SiO2 (I41/amd)
functional: SevenNet-l3i5+D3(BJ) (machine-learned potential)
volume: 8.7 Å³ per atom
lab value: SiO2 (P3221): volume 12.55 Å³/atom (diffraction)